{"compound": "Ga7P6As", "space_group": "R3m", "method": "GGA-PBEsol", "ΔHf [eV atom⁻¹]": -0.39}
{"compound": "YAlN2", "space_group": "P3m1", "method": "PET-OMat-S+D3(BJ) (machine-learned potential)", "ΔHf [eV atom⁻¹]": -1.36}
{"compound": "B2 YRh", "space_group": "Pm-3m", "system": "at 4 GPa", "method": "GGA-PBE", "remark": "without LO-TO splitting", "highest Γ-point phonon frequency [cm⁻¹]": 148}
{"compound": "Ga3AsSb2", "space_group": "P3m1", "system": "+1.2% uniaxial deformation along [1-100]", "method": "GGA-PBEsol", "unit-cell parameter a [Å]": 4.257, "cell length c [Å]": 10.32, "D_calc [g/cm^3]": 5.456, "average nearest-neighbour interatomic distance [Å]": 2.550, "shortest Sb–neighbor distance in the first coordination shell [Å]": 2.614, "largest Sb–ligand distance in the first coordination shell [Å]": 2.653}
{"compound": "PbCdS2", "space_group": "Pmn21", "method": "GGA-PBEsol", "ΔHf [eV atom⁻¹]": -0.50}
{"compound": "PtMo3Se5Te3", "space_group": "P3m1", "method": "GGA-PBE", "electronic density of states near the Fermi level (within about 0.4 eV) [states/eV per atom]": 0.236}
{"compound": "Ruddlesden-Popper Sr2SnO4", "space_group": "I4/mmm", "system": "+2.4% biaxial strain in the (100) plane", "method": "SevenNet-0 (machine-learned potential)", "remark": "without LO-TO splitting", "highest Γ-point phonon frequency [cm⁻¹]": 687}
{"compound": "ordered Cd0.75Zn0.25Se", "space_group": "P3m1", "method": "GGA-PBE", "remark": "doubtful: it includes the strain energy of another functional's geometry", "ΔHf [eV atom⁻¹]": -0.62}
{"compound": "IrPdSi4", "space_group": "R-3m", "system": "at a pressure of 2 GPa", "method": "GGA-PBEsol", "unit-cell parameter a [Å]": 4.018, "cell length c [Å]": 19.67, "D_calc [g/cm^3]": 7.442, "average nearest-neighbour interatomic distance [Å]": 2.444, "average nearest-neighbor distance at the 8-coordinate Pd site [Å]": 2.476}
{"compound": "LaRu3Si2", "space_group": "P6/mmm", "system": "(0001) biaxial strain, ε = -1.6%", "method": "MACE-MPA-0 (machine-learned potential)", "cell volume per atom [A^3/atom]": 16.8, "measured": "unstrained LaRu3Si2 (P63/m): volume 16.55 Å³/atom (diffraction)"}
{"compound": "rocksalt TiC", "space_group": "Fm-3m", "method": "GGA-PBE", "ΔHf [eV atom⁻¹]": -0.88, "measured": "formation enthalpy -44.1 kcal/mol (298 K)"}
{"compound": "Cs6OBr4", "space_group": "R-3c", "method": "SCAN", "cell volume per atom [A^3/atom]": 43.0}